| Crystal | Symmetry | Case | Method | Remark | Result | measured |
|---|---|---|---|---|---|---|
| hcp Hf | P63/mmc | (10-10) surface | DFT (r2SCAN) | - | work function Φ 3.9 eV | Hf (P63/mmc): work function = 3.6 eV (thermionic) |
| Nb4GaB | #124 | - | DFT (r2SCAN) | −1.00 eV and −1.11 eV on other faces | r²SCAN adsorption energy of H -0.90 eV | - |
| Mn13Ge2 | #12 | - | DFT (r2SCAN) | - | mass density 6.66 g/cm3; energy relative to competing phases 15 meV per atom; cohesive energy 3.39 eV/atom; density of states at the Fermi level 0.55 per eV per atom | - |
| Zr4Ru7Ge6 | Im-3m | - | hybrid DFT (HSE06) | - | computed minimum direct band gap 0.64 eV | - |
| Lu4Zr3O12 | #2 | - | DFT (r2SCAN) | - | K0 176 GPa | - |
| rock-salt RbBr | Fm-3m | - | DFT (r2SCAN) | - | modulus of rigidity 7.1 GPa; Young's modulus 18.2 GPa | shear modulus = 6.5 GPa (polycrystal, 298 K), Young's modulus = 17 GPa (polycrystal, 298 K) |
| Cu2GeTeSe2(010) surface | #44 | - | r2SCAN+rVV10 | - | E_surf 0.5 J m-2 | - |
| KAuCd2 | #160 | - | DFT (r2SCAN) | - | modulus of rigidity 11 GPa; Young's modulus 28 GPa | - |
| CaZnF4 | I41/a | - | a hybrid's calculation of manganese's light (HSE06 ΔSCF on r2SCAN+U's structure, scaled to measurement) | - | luminescence energy of divalent manganese 2.257 eV | - |
| Zn2BeO3 | #36 | - | hybrid DFT (HSE06) | - | magnetic moment 0.0 μB per atom | - |
| DyBiSe3 | R3m | (01-18) surface | r2SCAN+rVV10 | - | E_surf 0.6 J m-2 | - |
| TaNiAs | #62 | - | DFT (PBEsol) | - | mass density 12.60 g/cm3; energy relative to competing phases 11 meV per atom; density of states at the Fermi level 0.13 per eV per atom | - |
| CaZr2N3 | Pnma | (203) surface | DFT (r2SCAN) | - | work function Φ 1.9 eV | - |
| ScSe2(10-1) surface | #12 | - | DFT (r2SCAN) | - | E_surf 0.4 J m-2 | - |
| Sc2Zr3N4 | P-3m1 | dilute Hg solute | DFT (r2SCAN) | - | enthalpy of dissolution per Hg atom 2.14 eV; Hg solution enthalpy at saturation 2.85 eV; change in crystal volume on incorporating a single mercury impurity 1.8 Å3 | - |
| Co5Al4Si(110) surface | #123 | - | DFT (r2SCAN) | - | E_surf 2.1 J m-2 | - |
| MgHg2Cd2Se5 | #119 | Cu_{i} defect | a hydrogen-like model (on r2SCAN+rVV10's band mass) | a hydrogen-like estimate | position of the defect's donor level below E_CBM 0.01 eV; distance of the deepest charge transition level from the closer band edge 0.01 eV | - |
| PdTe2 | #164 | - | optB86b-vdW | - | interlayer sliding barrier 16.65 meV/Å^2; sliding energy barrier (higher value if there are two interlayer gaps) 16.65 meV/Å^2 | - |
| Ca4Au3Bi | #25 | - | r2SCAN+rVV10 | - | V/N 27 A^3/atom | - |
| Mg2SeS | #166 | - | DD-RSH-CAM with spin-orbit coupling | - | computed Eg^dir − Eg (DD-RSH-CAM) 0.88 eV | - |
| Mg3Pd7As4 | C2/m | - | DFT (r2SCAN) | - | magnetic moment 0.0 μB per atom | - |
| AgMg2AlTe4 | #121 | Co_{i} defect | r2SCAN+rVV10, against HSE06's band edges | - | position of the defect's donor level below E_CBM 0.95 eV; defect acceptor level above the valence band edge 2.50 eV; distance of the deepest charge transition level from the closer band edge 0.95 eV | - |
| Cu16Zn7TiSn8Se24S8 | #1 | - | DFT (r2SCAN) | - | V/N 22 A^3/atom | - |
| CuGeSbTe | #160 | - | r2SCAN+rVV10 | - | magnetic moment 0.0 μB per atom | - |
| Hg2CdTeSe2 | #36 | - | r2SCAN+rVV10 | - | Wulff shape elongation 1.42; flatness of the equilibrium crystal habit 1.05; percentage area of the main crystallographic form in the equilibrium habit 26 %; weighted surface energy of the Wulff shape 0.312 J m-2; formation energy of a 5 nm nanoparticle -0.258 eV/atom; equilibrium morphology sphericity 0.91 | - |
| Sr5Ga2As6(041) surface | #55 | - | DFT (r2SCAN) | - | E_surf 0.6 J m-2 | - |
| AlTi2V2N3 | P63/mmc | - | r2SCAN+rVV10 | - | Wulff shape elongation 1.28; flatness of the equilibrium crystal habit 1; percentage area of the main crystallographic form in the equilibrium habit 46 %; weighted surface energy of the Wulff shape 2.398 J m-2; formation energy of a 5 nm nanoparticle -1.275 eV/atom; equilibrium morphology sphericity 0.94 | - |
| TbSnGe(041) surface | #63 | - | r2SCAN+rVV10 | - | work function Φ 4.4 eV | - |
| Mg4CdSe5 | P3m1 | (11-20) surface | r2SCAN+rVV10 | - | ionization potential 6.2 eV | - |
| Sr2SiS4 | #11 | - | r2SCAN+rVV10 | - | modulus of rigidity 21 GPa; Young's modulus 54 GPa | - |
| ZrTiTe3 | P21/m | - | r2SCAN+rVV10 | - | ΔEf -1.0 eV/atom | - |
| YFeSi(001) surface | #129 | - | DFT (r2SCAN) | - | E_surf 0.8 J m-2 | - |